At the DFT (PBEsol) level, C15 ScAl₂ (ε_biax = +3% in the (001) plane) shows a lowest zone-centre optic mode frequency (negative when imaginary) of 141.7 cm-1.
According to GFN1-xTB (tight binding), orthorhombic ordered Sn₀.₂₅Si₀.₇₅ (space group Fmm2) has a lowest zone-centre optic mode frequency (negative when imaginary) of 73.64 cm-1.
At the PET-OMat-S (machine-learned potential) level, ZnCd (space group Fd-3m) shows a lowest zone-centre optic mode frequency (negative when imaginary) of 66.57 cm-1.
At the DFT (r2SCAN) level, InAl2GaO6 (space group R3) shows a lowest zone-centre optic mode frequency (negative when imaginary) of 166.2 cm-1, an average high-frequency dielectric constant of 3.675, a static refractive index n(0) averaged over directions of 1.917 and a birefringence Δn (ne − no) of -0.043.
According to PET-OMat-S (machine-learned potential), rhombohedral Ga₄AlN₂Sb₃ (space group R3m) has a lowest zone-centre optic mode frequency (negative when imaginary) of 29.34 cm-1.
At the MACE-MPA-0 (machine-learned potential) level, rhombohedral ordered Sn₀.₅Ge₀.₅S (space group R3̄m) shows a lowest zone-centre optic mode frequency (negative when imaginary) of -55.73 cm-1.
According to DFT (LDA), lonsdaleite (C) (space group P63/mmc) has a lowest zone-centre optic mode frequency (negative when imaginary) of 530.2 cm-1.
At the DFT (PBE) level, NbP (space group I41md) (+1.5% biaxial strain in the (001) plane) shows a lowest zone-centre optic mode frequency (negative when imaginary) of 168.6 cm-1.
At the GFN1-xTB (tight binding) level, orthorhombic ordered Si₀.₅Ge₀.₅ (space group Pmma) shows a lowest zone-centre optic mode frequency (negative when imaginary) of 83.40 cm-1.
According to PET-OMat-S (machine-learned potential), In3GaP4 (space group Cm) has a lowest zone-centre optic mode frequency (negative when imaginary) of 52.74 cm-1.
At the MACE-MPA-0 (machine-learned potential) level, hexagonal InIO₃ (space group P6₃) shows a lowest zone-centre optic mode frequency (negative when imaginary) of -389.2 cm-1.
According to PET-OMat-S (machine-learned potential), LiBiGe2O6 (space group P4/mmm) (at 12 GPa) has a lowest zone-centre optic mode frequency (negative when imaginary) of -198.9 cm-1.
At the Stillinger-Weber (force field) level, Hg3STe2 (space group P3m1) (-0.75% uniaxial strain along [0001]) shows a lowest zone-centre optic mode frequency (negative when imaginary) of 32.84 cm-1.
At the GFN1-xTB (tight binding) level, TaW3Se8 (space group Pmm2) shows a lowest zone-centre optic mode frequency (negative when imaginary) of 20.48 cm-1.
At the MACE-MPA-0 (machine-learned potential) level, orthorhombic SrCaVMnO₆ (space group Pmmm) shows a lowest zone-centre optic mode frequency (negative when imaginary) of -206.7 cm-1.
At the DFT (PBEsol) level, rhombohedral Ba₂OS (space group R3̄m) (ε_biax = +2% in the (0001) plane, all other strains zero) shows a lowest zone-centre optic mode frequency (negative when imaginary) of 60.68 cm-1, an average high-frequency dielectric constant of 4.824, a static refractive index n(0) averaged over directions of 2.196 and a birefringence Δn (ne − no) of 0.002.
At the DFT (PBE) level, tetragonal cobalt palladium silicide CoPd₂Si₆ (space group I4/mmm) shows a lowest zone-centre optic mode frequency (negative when imaginary) of 80.11 cm-1.
According to DFT (PBE), delafossite copper indium oxide (-3% uniaxial deformation along [0001]) has a lowest zone-centre optic mode frequency (negative when imaginary) of 119.8 cm-1.
At the PET-OMAD-S (machine-learned potential) level, a sheet of InSbSeTe2 (on the lattice of BiSbSeTe2) shows a lowest zone-centre optic mode frequency (negative when imaginary) of 33.42 cm-1.
According to DFT (PBE), MgZnO2 (space group P3m1) (+3.6% biaxial strain in the (0001) plane) has a lowest zone-centre optic mode frequency (negative when imaginary) of 145.2 cm-1, an average high-frequency dielectric constant of 3.893 and a static refractive index n(0) averaged over directions of 1.973.
At the PBE+D3(BJ) level, rhombohedral ordered GaTe₀.₅Se₀.₅ (space group R3m) shows a lowest zone-centre optic mode frequency (negative when imaginary) of 49.54 cm-1.
In the lab, SrTiO3 (Pm-3m) shows a refractive index of 2.409 (single crystal, at 589 nm). In the lab, SrTiO3 (perovskite, Pm-3m) shows an electronic permittivity of 5.2. In the lab, SrTiO3 (phase not stated) shows a size of the birefringence of 0.001 (single crystal, 99% 18O-substituted, ferroelectric, approximate low-temperature maximum, zero field, rotating analyzer). According to DFT (PBEsol), tetragonal SrTiO₃ (strontium titanate) (space group P4mm) has a lowest zone-centre optic mode frequency (negative when imaginary) of -32.72 cm-1, an average high-frequency dielectric constant of 6.261, a static refractive index n(0) averaged over directions of 2.502 and a birefringence Δn (ne − no) of -0.032.
In the lab, ZrNCl (R-3m) shows an electronic permittivity of 5 (in the basal plane, optical reflectivity). According to PBE+D3(BJ), ZrNCl (space group R-3m) has a lowest zone-centre optic mode frequency (negative when imaginary) of 123.4 cm-1, an average high-frequency dielectric constant of 5.605, a static refractive index n(0) averaged over directions of 2.368 and a birefringence Δn (ne − no) of -0.461.
At the MACE-MPA-0 (machine-learned potential) level, rhombohedral yttrium lutetium oxide Y₃LuO₆ (space group R3) shows a lowest zone-centre optic mode frequency (negative when imaginary) of 129.4 cm-1.
At the PET-OMAD-S (machine-learned potential) level, alpha-zirconium (ε = +1% along [0001], all other strain components zero) shows a lowest zone-centre optic mode frequency (negative when imaginary) of 66.93 cm-1.
As measured, unstrained CuAlO2 (R-3m) has an electronic permittivity of 5.1 (single crystal, in the basal plane, fit to refractive-index dispersion from interference fringes). At the DFT (PBEsol) level, 3R-copper aluminum oxide (ε_biax = -0.8% in the (0001) plane) shows a lowest zone-centre optic mode frequency (negative when imaginary) of 150.8 cm-1, an average high-frequency dielectric constant of 5.708, a static refractive index n(0) averaged over directions of 2.389 and a birefringence Δn (ne − no) of -0.354.
According to SevenNet-0 (machine-learned potential), tetragonal RhNi₃Al₄ intermetallic (space group P4/mmm) has a lowest zone-centre optic mode frequency (negative when imaginary) of 70.33 cm-1.
According to PET-OMat-S (machine-learned potential), orthorhombic Al₃PAs₂ (space group Cmc2₁) has a lowest zone-centre optic mode frequency (negative when imaginary) of 78.77 cm-1.
According to PET-MAD-S 1.6 (machine-learned potential), tetragonal NaSr₂SiI (space group P4mm) has a lowest zone-centre optic mode frequency (negative when imaginary) of 44.20 cm-1.
According to DFT (PBEsol), delta-AuSn has a lowest zone-centre optic mode frequency (negative when imaginary) of 53.61 cm-1.
At the DFT (PBEsol) level, famatinite Ga₀.₇₅Al₀.₂₅As (ε_biax = +0.5% in the (100) plane) shows a lowest zone-centre optic mode frequency (negative when imaginary) of 75.35 cm-1.
According to MACE-MPA-0+D3(BJ) (machine-learned potential), monoclinic ZnTiO₃ (zinc metatitanate) (space group C2/m) has a lowest zone-centre optic mode frequency (negative when imaginary) of 41.06 cm-1.